PBE gives Y2ScAlN4 (space group I4/mmm) (remark: without LO-TO splitting) an ω<sub>max</sub>(Γ) of 610 cm^-1. PET-OMat-S (machine-learned potential) gives CuAl (space group Pm-3m) (remark: without LO-TO splitting) an ω<sub>max</sub>(Γ) of 247 cm^-1. PET-OMat-S (machine-learned potential) predicts that Mg2Cd2HgTe5 (space group P3m1) (remark: without LO-TO splitting) has an ω<sub>max</sub>(Γ) of 257 cm^-1. MACE-MPA-0 (machine-learned potential) gives ZnBi<sub>2</sub>TiO<sub>6</sub> (space group R3) (remark: without LO-TO splitting) an ω<sub>max</sub>(Γ) of 643 cm^-1. PBEsol predicts that InGa<sub>3</sub>AlP<sub>5</sub> (space group R3m) ((0001) biaxial strain, ε = +2.25%) (remark: without LO-TO splitting) has an ω<sub>max</sub>(Γ) of 442 cm^-1. PET-MAD-S 1.6 (machine-learned potential) predicts that Sn3Ge2Si (space group Cm) (remark: without LO-TO splitting) has an ω<sub>max</sub>(Γ) of 359 cm^-1. r2SCAN predicts that Bi (space group I41/amd) (remark: without LO-TO splitting) has an ω<sub>max</sub>(Γ) of 69 cm^-1. Experimentally, Bi (phase not stated) has a highest zone-centre phonon of 97 cm⁻¹ (single crystal, A1g mode, Raman spectroscopy). GFN1-xTB (tight binding) predicts that InGa<sub>5</sub>P<sub>6</sub> (space group Cm) (remark: without LO-TO splitting) has an ω<sub>max</sub>(Γ) of 358 cm^-1. PET-OMAD-S+D3(BJ) (machine-learned potential) predicts that PbSnP2 (space group R3m) (remark: without LO-TO splitting) has an ω<sub>max</sub>(Γ) of 375 cm^-1. PET-OMat-S+D3(BJ) (machine-learned potential) gives BaBeS<sub>2</sub> (space group P3m1) (remark: without LO-TO splitting) an ω<sub>max</sub>(Γ) of 575 cm^-1. LDA predicts that GeSi3 (space group R-3m) (remark: without LO-TO splitting) has an ω<sub>max</sub>(Γ) of 526 cm^-1. Measurements on Si0.75Ge0.25 (diamond-type random alloy, Fd-3m) find a highest zone-centre phonon of 502 cm⁻¹ (film, 300 K, Raman scattering). PBE gives IrRh (space group P4/mmm) ((001) biaxial strain, ε = -0.75%) (remark: without LO-TO splitting) an ω<sub>max</sub>(Γ) of 208 cm^-1.